| crystal | space group | case | theory | remark | result | experiment |
|---|---|---|---|---|---|---|
| Ga4AlAs3Sb2 | R3m | -2.4% biaxial strain in the (10-10) plane | PET-OMAD-S+D3(BJ) (machine-learned potential) | - | energy relative to the unstrained structure 10.57 meV per atom; average in-plane normal stress (+ tensile, − compressive) -2.975 GPa | - |
| Hf2AuC | R3m | at the lattice parameters of Nb2AuC | PBEsol | - | ρ_0λ within the basal plane 7.130 10⁻¹⁶ Ω m²; ρλ along the c-axis 20.73 10⁻¹⁶ Ω m² | - |
| monoclinic aluminium niobate | - | - | GAM | doubtful: it includes the strain energy of another functional's geometry | heat of formation -2.36 eV atom⁻¹ | - |
| SrCaRh2Sn2 | Imma | - | r²SCAN | - | heat of formation -0.70 eV atom⁻¹ | - |
| NiPt | R-3m | at the lattice parameters of RuPt | LDA | - | net magnetization 0.49 μB/atom | unstrained Ni0.5Pt0.5 (alloy, Fm-3m): saturation moment per atom 0.22 μB (average moment per atom) |
| LiHSe (lithium hydrogen selenide) | Ama2 | - | r²SCAN | - | softest optical mode frequency at q = 0 (negative if unstable) 80.55 cm^-1; mean clamped-ion dielectric constant 3.259; directionally averaged long-wavelength refractive index 1.805 | - |
| ZrPdIn2 | P4/mmm | - | HSE06 | doubtful: it includes the strain energy of another functional's geometry | heat of formation -0.59 eV atom⁻¹ | - |
| Cs2ZnH4 | I4/mmm | - | PBEsol | - | heat of formation -0.16 eV atom⁻¹ | - |
| NbZn2Al | P4/mmm | - | PET-OMAD-S (machine-learned potential) | without LO-TO splitting | ω_max(Γ) 324 cm^-1 | - |
| rock-salt germanium monotelluride | - | - | r²SCAN | - | heat of formation 0.00 eV atom⁻¹ | GeTe (R3m): formation enthalpy -32.64 kJ/mol (298 K) |
| Sn2CN4 | Aea2 | - | MS0 | - | m_h* (harmonic average over directions) 1.071 mₑ | - |
| Al3BSb2As2 | Amm2 | - | HSE12s | - | ΔE_mix vs. Amm2 Al3BSb4 and Amm2 Al3BAs4 47.40 meV per atom | - |
| Cu4Hg2SiGeS8 | Pm | - | r²SCAN | - | calculated band-gap energy 0.55 eV | - |
| NaLiZnS2 | P3m1 | - | DD-RSH-CAM | - | calculated band-gap energy 3.84 eV | NaLiZnS2 (alloy, P-3m1): band gap 3.41 eV (UV-Vis transmission) |
| CsBiS2 | R3m | - | r²SCAN | - | calculated band-gap energy 1.52 eV | CsBiS2 (β, CsSbS2 type, P21/c): band gap 1.43 eV |
| ordered GeS0.5Te1.5 | Cm | - | HISS | - | calculated E_g^dir 1.052 eV | - |